rhenium sulfide selenide in P2/m by LDA -> computed band gap 0.00 eV [measured: ReSeS (alloy, P-1): optical gap = 1.39 eV (exciton peak in optical absorption)]
InMnGaF6 in P312, +3% biaxial strain in (0001), no Poisson relaxation by evGW0@r2SCAN -> computed band gap 7.02 eV
Cs4Au4Se2TeS in Imm2, with the lattice vectors of Rb4Au4Se2TeS by r2SCAN -> computed band gap 2.06 eV
Ba2GaBiO6 in Fm-3m by B1WC -> computed minimum direct band gap 0.546 eV
ZrMg5 in P2/m by r2SCAN -> ρ 2.653 g/cm³, nearest-neighbor distance averaged over all atoms 3.057 Å, average distance d_avg from Zr to the 12 nearest atoms 3.154 Å
PtSeO4 in I-4, on the lattice of PtSO4 by r2SCAN -> nearest-neighbor distance averaged over all atoms 1.728 Å, avg. NN distance at the Se site (4 neighbors) 1.675 Å
Ba3Sc4O9 in R-3m by B3PW91 -> computed band gap 5.32 eV
WCu4 in I4/mmm by HSE06 (remark: doubtful: it includes the strain energy of another functional's geometry) -> enthalpy of formation 0.22 eV/atom
Hf3NbC2N2 in Cmmm by LDA -> mean density of states in a window of roughly ±0.2 eV centred on EF 0.291 states/eV per atom
TiTa2Cr in P4/mmm by PBEsol -> atomic volume 15.7 Å³ per atom
Sc3BPb in Pm-3m by PET-OMAD-S (machine-learned potential) -> enthalpy of formation -0.55 eV/atom
LaCr2SiGeC in P4mm by LDA -> net spin moment 0.44 μB/atom
SnGeSi4 in I-4m2 by PBE0 -> computed minimum direct band gap 1.539 eV
TiMo2SiC2 in P6_3/mmc by PET-OMAD-S (machine-learned potential) (remark: without LO-TO splitting) -> highest-frequency Γ mode without LO–TO splitting 689 1/cm
KNa2Au3Sb2 in R-3m by PET-OMAD-S (machine-learned potential) -> incompressibility 30 GPa
Sn8Si7C in R3m by r2SCAN -> lowest q = 0 optical phonon frequency ν_opt (minus sign if imaginary) 27.92 1/cm
RbIn4I5 in I4/m by r2SCAN+rVV10 -> enthalpy of formation -0.91 eV/atom
Sn2Pb2S2TeSe in Pm, under uniaxial strain of +2.4% in the [100] direction by HSE06 -> computed band gap 0.94 eV
ScZnAg2 in P4mm, with the lattice vectors of ScAuAg2 by LDA -> mean density of states in a window of roughly ±0.2 eV centred on EF 0.654 states/eV per atom, Fermi velocity averaged over the Fermi surface 3.794 10⁵ m/s
ordered In0.5Ga0.5Se in P3m1, strained +4.5% in shear between [11-20] and [0001] by RS-DDH -> computed minimum direct band gap 1.391 eV
rock-salt zirconium nitride, under uniaxial strain of +2.4% in the [001] direction by r2SCAN -> mean density of states in a window of roughly ±0.2 eV centred on EF 0.332 states/eV per atom, Fermi velocity averaged over the Fermi surface 10.10 10⁵ m/s, direction-averaged ωp 8.804 eV, in-plane Drude plasma frequency 8.908 eV, ωp ∥ c 8.593 eV, direction-averaged ρλ 6.763 10⁻¹⁶ Ω m² [measured: ZrN (Fm-3m): plasma energy = 8.07 eV (at room temperature, by spectroscopic ellipsometry, on an epitaxial film), plasma energy = 8.08 eV (film, Drude-Lorentz fit to a published dielectric function), plasma energy = 7.66 eV (film, 295 K, Drude-Lorentz fit to published optical spectra)]
Ba2ErSbO6 in Fm-3m by LDA+U -> net spin moment 0.30 μB/atom
ZrZnAl2 in P4/mmm by optB88-vdW -> enthalpy of formation -0.49 eV/atom
Ca2NI in P6_3/mmc, +3% equibiaxial strain in (10-10) by r2SCAN+D3(BJ)-ATM (remark: without LO-TO splitting) -> highest-frequency Γ mode without LO–TO splitting 466 1/cm